Calculated properties

We ran SevenNet-l3i5+D3(BJ) (machine-learned potential) on monoclinic ordered Hf$_{0.5}$Zr$_{0.5}$I$_2$Cl$_2$ (No. 3) (remark: without LO-TO splitting) and found that its top optical phonon is 354 cm⁻¹.
When tetragonal La$_2$ScAlO$_6$ (No. 123) is calculated with MACE-MPA-0 (machine-learned potential) (remark: without LO-TO splitting), the top optical phonon is 727 cm⁻¹.
Experimentally, unstrained BP (zinc blende, F-43m) has a highest zone-centre phonon of 794 cm⁻¹ (300 K, Raman scattering). When wurtzite BP (No. 186) (under biaxial strain of +0.5% in the (0001) plane) is calculated with DFT-LDA (remark: without LO-TO splitting), the top optical phonon is 814 cm⁻¹.
We ran PET-MAD-S 1.6 (machine-learned potential) on tetragonal S$_2$MoO$_9$ (No. 123) (remark: without LO-TO splitting) and found that its top optical phonon is 839 cm⁻¹.